DFT-PBEsol predicts that SiSb [P4/nmm] has an average volume per atom of 21.4 Å3/atom. r²SCAN+D4 gives AgC4N3 [P-1] an average volume per atom of 14.9 Å3/atom. DFT-r2SCAN predicts that RhCo₃Ge₄ [R3] has an average volume per atom of 12.7 Å3/atom. DFT-PBEsol gives SrMg2Pt3 [P6/mmm] an average volume per atom of 19.1 Å3/atom. DFT-r2SCAN gives W₂Cs₂O₇ [C2/c] an average volume per atom of 22.2 Å3/atom. DFT-r2SCAN gives RbGeCl₃ [P2₁3] an average volume per atom of 35.3 Å3/atom. When RbGeCl3 (P21/m) is measured, the volume is 30.86 Å³/atom (diffraction). r²SCAN+rVV10 gives double perovskite Cs2NaFeCl6 [Fm-3m] an average volume per atom of 27.0 Å3/atom. In the lab, it shows a volume of 27.64 Å³/atom (300 K, diffraction). DFT-PBEsol gives PdCaBa [I4mm] an average volume per atom of 31.7 Å3/atom. DFT-r2SCAN gives AgSr₆Li₁₆Si₆ [Fm3̄m] an average volume per atom of 21.0 Å3/atom. DFT-r2SCAN gives NbZrAs [I4/mmm] an average volume per atom of 18.4 Å3/atom. r²SCAN+rVV10 predicts that BiBaTe₃ [P4/nmm] has an average volume per atom of 35.9 Å3/atom. r²SCAN+rVV10 predicts that NaLiCl2 [Pmc21] has an average volume per atom of 24.0 Å3/atom. DFT-r2SCAN predicts that AlBeCoLi [P4mm] has an average volume per atom of 11.8 Å3/atom. DFT-PBEsol gives ThBiTe [I4/mmm] an average volume per atom of 30.1 Å3/atom. r²SCAN+rVV10 gives CsTiOF3 [Pmmm] an average volume per atom of 16.0 Å3/atom. DFT-r2SCAN gives GeNbS₄ [P3̄m1] an average volume per atom of 20.5 Å3/atom. DFT-r2SCAN gives GaCoRh₂ [P4/mmm] an average volume per atom of 13.3 Å3/atom. r²SCAN+rVV10 predicts that Sc₂MgSe₄ spinel has an average volume per atom of 24.6 Å3/atom. DFT-r2SCAN predicts that AlLa [Pm3̄m] has an average volume per atom of 27.7 Å3/atom. r²SCAN+rVV10 gives SnHf₂GeTe₂ [P4̄m2] an average volume per atom of 22.4 Å3/atom. DFT-PBEsol predicts that Na₈S₃ [P3̄m1] has an average volume per atom of 26.2 Å3/atom. DFT-HSE06 predicts that AlAsO₄ [I4₁md] has an average volume per atom of 8.9 Å3/atom. Experimentally, AlAsO4 (P3121) has a volume of 13.63 Å³/atom (293 K, diffraction). DFT-r2SCAN predicts that TiIrGa [P-62m] has an average volume per atom of 15.0 Å3/atom. DFT-HSE06 predicts that ZnScGaO4 [R3m] has an average volume per atom of 11.3 Å3/atom. DFT-r2SCAN predicts that PdHf [Pm3̄m] has an average volume per atom of 18.1 Å3/atom. r²SCAN+rVV10 gives ZnHgBa₄As₄ [I222] an average volume per atom of 31.5 Å3/atom. r²SCAN+rVV10 predicts that In₂PdNa [P4/mmm] has an average volume per atom of 19.9 Å3/atom. DFT-r2SCAN predicts that NiTi₄H₅ [I4̄m2] has an average volume per atom of 8.9 Å3/atom. r²SCAN+rVV10 gives BaP₃ [C2/m] an average volume per atom of 24.6 Å3/atom. DFT-r2SCAN predicts that Hf₅Ga₂N₃ [R3̄m] has an average volume per atom of 14.6 Å3/atom. r²SCAN+rVV10 gives Ga₂ZnCa₂ [Cmcm] an average volume per atom of 22.6 Å3/atom. r²SCAN+rVV10 gives HfPbBr₆ [R3̄] an average volume per atom of 31.9 Å3/atom.